Computed values

With hybrid DFT (HSE06), we obtain for AgSbS (Pnma, orthorhombic) a computed minimum direct band gap of 0.901 eV.
With DFT (LDA), we obtain for ScHfTaO6 (P-31c) (-2.25% biaxial strain in the (0001) plane) a computed minimum direct band gap of 3.665 eV.
Calculations on Rb3SbTe4 (I-43m, cubic) with DFT (r2SCAN) yield a computed minimum direct band gap of 0.870 eV.
With AK13, we obtain for cubic perovskite rubidium calcium hydride (biaxially strained by +2.4% in the (001) plane) a computed minimum direct band gap of 6.011 eV.
With DFT (LDA), we obtain for gamma-indium(II) selenide (biaxially strained by -2.4% in the (10-10) plane) a computed minimum direct band gap of 0.212 eV. Experimentally, unstrained InSe (rhombohedral, R3m) has a smallest direct gap of 1.35 eV.
Calculations on LiRbH2Br2Cl2 (C2, monoclinic) (ε = +2.4% along [010], all other strain components zero) with HSEsol yield a computed minimum direct band gap of 5.569 eV.
Calculations on AlOBr (Pmmn) with HSE06+D3(BJ) yield a computed minimum direct band gap of 6.007 eV.
Calculations on GaAuS2 (I-42d, tetragonal) with hybrid DFT (HSE06) yield a computed minimum direct band gap of 1.067 eV and a hole eff. mass (directional harmonic avg.) of 0.371 m₀.
With DD-r²SCANH, we obtain for NaRbCsAs (P63mc, hexagonal) (P = 2 GPa) a computed minimum direct band gap of 1.461 eV.
Calculations on Na5HF4 (C2/m) (-0.5% biaxial strain in the (010) plane) with DFT (LDA) yield a computed minimum direct band gap of 4.930 eV.
Calculations on InBa2O3F (P4/nmm, tetragonal) with BLYP+D3 yield a computed minimum direct band gap of 2.822 eV.
With hybrid DFT (HSE06), we obtain for TlHg2LiSe4 (I-42m, tetragonal) a computed minimum direct band gap of 0.863 eV.
With MS-PBEl, we obtain for AlGaInSb3 (Cm, monoclinic) a computed minimum direct band gap of 0.464 eV.
Calculations on BaGeBr6 (Fm-3m) with GW (G0W0@r²SCAN) yield a computed minimum direct band gap of 3.274 eV.
With hybrid DFT (HSE06), we obtain for Al4GaSc3N8 (Cm, monoclinic) (+2% biaxial strain parallel to (010), zero out-of-plane strain) a computed minimum direct band gap of 4.307 eV, an energy difference ΔE with respect to the unstrained lattice of 11.44 meV/atom and an average of the two in-plane principal stresses (tension taken as positive) of 7.580 GPa.
With B3PW91, we obtain for C7H7NO3Se (P-1, triclinic) a computed minimum direct band gap of 3.366 eV.
Calculations on 4H-ZnS (P63mc) with GW (G0W0@r²SCAN) yield a computed minimum direct band gap of 3.569 eV and an optical transition energy (median) of 7.712 eV. In the lab, it shows a band gap of 3.85 eV (4H).
With hybrid DFT (HSE06), we obtain for Y2Si2Se7 (C2/m, monoclinic) a computed minimum direct band gap of 1.892 eV.
With LC-ωPBE, we obtain for NbBiSn2O6 (R3, rhombohedral) a computed minimum direct band gap of 7.982 eV.
With PBE0, we obtain for Ta2AlLaO8 (P2, monoclinic) a computed minimum direct band gap of 6.122 eV and an optical transition energy (median) of 10.84 eV.
Calculations on Al5GaAs6 (Pmm2, orthorhombic) (P = 2 GPa) with GLLB-SC yield a computed minimum direct band gap of 2.391 eV.
Calculations on Sn4S3Se (Amm2, orthorhombic) (P = 1.5 GPa) with hybrid DFT (HSE06) yield a computed minimum direct band gap of 0.928 eV. Experimentally, SnS0.75Se0.25 (alloy, orthorhombic, Pnma) has a smallest direct gap of 1.2 eV (film, UV-Vis transmission).
Calculations on C14H24Pb2 (C2/m, monoclinic) with HSE06+D3 yield a computed minimum direct band gap of 5.526 eV.
Calculations on BeCd5SSe5 (P3m1, trigonal) with DFT-PBEsol yield a computed minimum direct band gap of 0.652 eV.